Computed values

According to HSE06, Zn₂HgSe₃ (space group P1) has a volume of 22.7 Å³ per atom.
According to r2SCAN+SOC, ordered Sn₂CTe₀.₅Se₀.₅ (space group P-6m2) has a volume of 20.3 Å³ per atom.
At the SevenNet-l3i5 (machine-learned potential) level, Ba2CuSi2O7 (space group P-421m) (at 4 GPa) shows a volume of 15.1 Å³ per atom. Experiment gives Ba2CuSi2O7 (P-421m) at ambient pressure a volume of 15.19 Å³/atom (diffraction).
At the r2SCAN level, ScTlS2 (space group R-3m) shows a volume of 23.3 Å³ per atom.
At the SCAN+rVV10 level, AuIn₃Sb₂Te₂ (space group P-4m2) shows a volume of 33.2 Å³ per atom.
At the r2SCAN+SOC level, Ti₅WRu₄ (space group P4/mmm) shows a volume of 14.7 Å³ per atom.
According to HSE06, diiron trisulfide (space group P-31c) has a volume of 15.2 Å³ per atom.
According to PBEsol, Ta₃Nb₂Fe (space group Cmmm) (spin polarization neglected) has a volume of 16.3 Å³ per atom.
According to PET-OMat-S (machine-learned potential), ScZr₃Cu₄ (space group I4/mmm) (I4/mmm ordering, 50% unlike pairs) has a volume of 17.3 Å³ per atom.
At the optB88-vdW level, SrAg2Si2 (space group I4/mmm) (-2% biaxial strain in the (001) plane) shows a volume of 20.3 Å³ per atom. Experiment gives unstrained SrAg2Si2 (I4/mmm) a volume of 20.11 Å³/atom (diffraction).
According to HSE06, Ti₃V₃MoFe (space group R-3) has a volume of 14.3 Å³ per atom.
At the r2SCAN level, Ta2Os (space group P-3m1) shows a volume of 16.5 Å³ per atom.
According to PBEsol, TlBiF₆ (space group R-3) has a volume of 16.6 Å³ per atom.
At the PET-OMat-S+D3(BJ) (machine-learned potential) level, MgCdZnSe3 (space group P63mc) (at 6 GPa) shows a volume of 23.4 Å³ per atom.
According to MACE-MPA-0 (machine-learned potential), Rh₄Pt₆Ni₂CuAu₃ (space group P1) has a volume of 15.0 Å³ per atom.
According to WC, silicon ditelluride (space group I4/mcm) (at 3 GPa) has a volume of 23.7 Å³ per atom.
According to AM05, Pt₅AgP (space group P4/mmm) has a volume of 15.1 Å³ per atom.
According to r2SCAN, Zr₃SiP (space group Cmcm) has a volume of 19.8 Å³ per atom.
At the vdW-DF2 level, Hf₄SnBN₄ (space group I4/m) shows a volume of 13.7 Å³ per atom.
At the Tersoff (force field) level, GeSi₅ (space group C222) (+3% (001) biaxial strain) shows a volume of 21.0 Å³ per atom.
According to r2SCAN, Ta₂Mo₄C₃ (space group C2/m) (C2/m ordering, 39% unlike pairs) has a volume of 12.9 Å³ per atom.
According to MACE-MPA-0 (machine-learned potential), Ta₅Ag₃ (space group C2/m) has a volume of 17.7 Å³ per atom.
At the PET-OMat-S+D3(BJ) (machine-learned potential) level, ordered Ge₀.₄Sn₀.₆S₁.₂Se₀.₈ (space group P3m1) shows a volume of 22.6 Å³ per atom.
According to rev-vdW-DF2, TaW₃S₇Te (space group P3m1) (+1.5% [11-20] uniaxial strain) has a volume of 19.3 Å³ per atom.
According to r2SCAN, Sr₂YVO₆ (space group P2₁/c) (at 8 GPa) has a volume of 12.6 Å³ per atom.
According to PET-MAD-S 1.6 (machine-learned potential), CaAg₂Se₄ (space group I4₁/a) (remark: doubtful: it relaxed to a cell whose proportions differ from the given one's by over 8%) has a volume of 25.5 Å³ per atom.
According to PBEsol, Fe₂Pd (space group P-3m1) has a volume of 12.7 Å³ per atom.
At the EAM (force field) level, CoAg₆Al (space group P4/mmm) (+0.75% (001) biaxial strain) shows a volume of 16.3 Å³ per atom.
According to r2SCAN, Fe₃Ni₂ (space group P4/mmm) has a volume of 11.3 Å³ per atom.
According to PBEsol, MnPt₂Al (space group Cmmm) (remark: not the ground state) has a volume of 14.2 Å³ per atom.
According to BEEF-vdW, Fe2Ga2O5 (space group P-3m1) has a volume of 11.8 Å³ per atom.
At the HSE06 level, InGaAl₅As₇ (space group R3m) shows a volume of 23.7 Å³ per atom.